DFT results

Compound & Space group & Case & Method & Calculated band gap [eV] & expt. \\
\hline
MgLa2GeO6 & R-3 & - & evGW0@r²SCAN & 7.82 & - \\
InGa$_{2}$Al$_{3}$As$_{4}$Sb$_{2}$ & Cm, no. 8 & uniaxial [100] strain of -3% & HSE06 & 0.77 & - \\
AlBiSe$_{3}$ & C2/m, no. 12 & - & HSE06+D3(BJ) & 1.59 & - \\
Nb4PdAg & Cmmm & - & HSE06 & 0.00 & - \\
TlLiZn$_{3}$O$_{4}$ & Cm, no. 8 & - & LDA & 1.72 & - \\
V$_{5}$Mo$_{3}$ & P4/mmm, no. 123 & constrained to the Ta$_{5}$Mo$_{3}$ lattice & optB86b-vdW & 0.00 & - \\
LiNbSe$_{3}$ & R3c, no. 161 & - & HSE06 & 1.24 & - \\
AcSBr & P4/nmm, no. 129 & uniaxial [001] strain of -1.2% & r²SCAN & 3.60 & - \\
ScGaAlN$_{3}$ & Imm2, no. 44 & -2% (001) biaxial strain & TASK & 2.41 & - \\
MnRu2Sn & R-3m & - & HSE06 & 0.00 & - \\
Hg2STe & R3m & - & HSE06 & 0.00 & - \\
Sn$_{3}$Pb$_{3}$S$_{2}$Se$_{4}$ & C2, no. 5 & +1% (010) biaxial strain & TPSSh & 0.36 & - \\
HfTa$_{3}$Pd$_{2}$Si$_{4}$ & Cm, no. 8 & - & PBEsol & 0.00 & - \\
ZnS2C2O6F6 & R-3 & - & rVV10 & 5.37 & - \\
lanthanum tantalate (LaTaO$_{4}$) & I4$_{1}$/amd, no. 141 & - & DD-RSH-CAM & 7.68 & - \\
TaNb2Ag6In3 & Cmmm & - & HSE06 & 0.00 & - \\
CaY$_{2}$SnC & P4/mmm, no. 123 & - & vdW-DF3-opt2 & 0.00 & - \\
HfZrCO & P4/mmm & on the lattice of HfZrCN & r²SCAN & 0.00 & - \\
lead(IV) sulfide (PbS$_{2}$) & Pnnm, no. 58 & - & HISS & 1.34 & - \\
MgZrNi$_{2}$ & Amm2, no. 38 & - & vdW-DF-cx & 0.00 & - \\
MoSSe & Cm, no. 8 & - & r²SCAN+SOC & 0.99 & MoSSe (P3m1): optical gap = 1.68 eV (film, 1 layer, photoluminescence) \\
CsRbTe$_{2}$ & Pmc2$_{1}$, no. 26 & - & LAK & 1.42 & - \\
CaAlGeH & P3m1, no. 156 & - & r²SCAN+D3(BJ) & 0.78 & - \\
K$_{2}$MgH$_{3}$F & Immm, no. 71 & - & PBEsol & 3.42 & - \\
Sc$_{2}$GaN$_{3}$ & I4/mmm, no. 139 & under 9 GPa pressure & PBEsol & 0.23 & - \\
beryllium selenide (BeSe) & P-3m1, no. 164 & constrained to the BeS lattice & LDA (VWN) & 2.33 & unstrained BeSe (adamantine, F-43m): band gap = 4.3 eV (300 K) \\
SrPdMnSi2 & F222 & - & HSE06 & 0.00 & - \\
InAl3N2As2 & P3m1 & at 5 GPa & vdW-DF3-opt1 & 0.00 & - \\
Sb$_{2}$O$_{2}$Se & I4/mmm, no. 139 & - & HSE06 & 0.58 & - \\
KSiH3 & P21/m & - & SCAN0 & 3.58 & - \\
In4Al4SbAs7 & R3m & - & HISS+SOC & 0.36 & - \\
cadmium pyroantimonate (Cd$_{2}$Sb$_{2}$O$_{7}$) & Fd-3m, no. 227 & - & DD-r²SCANH & 3.24 & - \\